Computed values

At the r²SCAN+D3(BJ) level, C₃S₈ (P1̄) (1.5 GPa) shows a wavenumber of the lowest-lying optical phonon at the Brillouin zone centre (negative if imaginary) of 47.79 cm^-1.
At the rev-vdW-DF2 level, CN₂OTe₂ (P2₁2₁2₁) (remark: doubtful) shows a cell length c of 10.85 Å.
At the HSE06 level, HfPd3 (Pm-3m) shows an E_f of -1.04 eV/atom. As measured, HfPd3 (P63/mmc) has a formation enthalpy of -354 kJ/mol (powder, direct synthesis calorimetry).
According to rSCAN, barium scandium hafnium oxide (Ba₃Sc₂HfO₉) (P3̄m1) (remark: doubtful: it includes the strain energy of another functional's geometry) has an E_f of -3.31 eV/atom.
According to HSE06, sodium thallium chloride (Na₂TlCl₅) (I4mm) has a calculated band-gap energy of 3.65 eV.
At the r²SCAN+D3(BJ) level, TaSn₂S₂Se₄ (C2/m) (+1.5% [010]/[100] shear strain) shows a near-Fermi-level density of states (DOS, window half-width ≈ 0.2 eV) of 0.184 states/eV per atom, a strain energy of 0.356 meV atom⁻¹ and a tangential stress of 0.310 GPa.
According to LDA, SrZnIn3 (I4mm) has a near-Fermi-level density of states (DOS, window half-width ≈ 0.2 eV) of 0.273 states/eV per atom.
At the TM level, ordered Mg₀.₁₂₅Zn₀.₈₇₅Te (I4̄2m) shows a calculated lowest direct band-gap energy E_dir of 1.598 eV.
According to revTPSS, Ag₂GeS₃ (Cmc2₁) ((100)-plane biaxial strain: +2.4%) has a calculated band-gap energy of 0.56 eV. In experiments on Ag2GeS3 (Cmc21), the optical gap is 2.04 eV (extrapolated as for an indirect gap, at an unstated temperature, by diffuse reflectance, on a polycrystalline sample).
According to PBEsol, sodium scandium tantalum oxide (NaScTa₂O₆) (Fm3̄m) has a crystallographic density D_x of 7.070 g/cc, a mean nearest-neighbour distance of 2.140 Å, an a-axis length of 7.905 Å and a ⟨d⟩ from the Sc site to its 12 NNs of 2.795 Å.
At the PET-OMat-S (machine-learned potential) level, AgCu6In (P-6m2) shows an E_f of 0.04 eV/atom.
According to r2SCAN, LiBaOH (P4/nmm) has an effective mass of electrons of 0.49 m0.
According to PBEsol, Ca3Ta2O3S4 (P63) has an E_f of -2.16 eV/atom.
At the PBEsol level, potassium silver chloride (K₂AgCl) (Cmcm) (+2.25% [001]/[100] shear strain) shows a strain energy of 0.589 meV atom⁻¹ and a tangential stress of 0.253 GPa.
At the SevenNet-l3i5 (machine-learned potential) level, Ti₃GeSi₅ (I4mm) shows a V/N of 14.6 Å3/atom.
According to PBEsol+U, Gd₂CN₂O₂ (P3̄m1) ((0001)-plane biaxial strain: -0.75%) has a magnetic moment per atom of 2.00 Bohr magnetons per atom.
At the SCAN level, CH₄N₂Se (Pmc2₁) (1 GPa) shows a calculated band-gap energy of 3.22 eV.
According to PBEsol, WNi₇ intermetallic (Fm3̄m) has an a-axis length of 7.057 Å, a crystallographic density D_x of 11.24 g/cc, a mean nearest-neighbour distance of 2.495 Å, a shortest W nearest-neighbour distance of 2.495 Å and a longest W–X distance (X = first-shell neighbor) of 2.495 Å.
According to HSE06, Al₄SiO₄ (Cmc2₁) has a calculated lowest direct band-gap energy E_dir of 3.844 eV and a median energy of optical excitations of 6.941 eV.
At the PBEsol level, MnPSiO (Pmc2₁) shows an a-axis length of 3.466 Å, a unit-cell parameter b of 7.928 Å, a cell length c of 4.455 Å, a crystallographic density D_x of 3.526 g/cc and a mean nearest-neighbour distance of 1.976 Å.
At the WC level, B27 FeB shows a magnetic moment per atom of 0.59 Bohr magnetons per atom. Experimentally, it has a saturation moment per atom of 0.56 μB (extrapolated to 0 K).
At the HSE06 level, ScMnAsO (P4/nmm) (↑↓↑↓ spin order) shows a magnetic moment per atom of 0.00 Bohr magnetons per atom.
At the rVV10 level, titanium molybdenum rhenium sulfide (TiMoReS₆) (P3m1) (2 GPa) shows a near-Fermi-level density of states (DOS, window half-width ≈ 0.2 eV) of 0.442 states/eV per atom, an electron spin polarization in an energy window around E_F of 34.18 % and a largest local spin magnetic moment μ_spin of 0.339 Bohr magnetons.
According to r2SCAN, Au₂CdGeS₄ (Pmn2₁) ((100)-plane biaxial strain: -1.6%) has a V/N of 22.9 Å3/atom.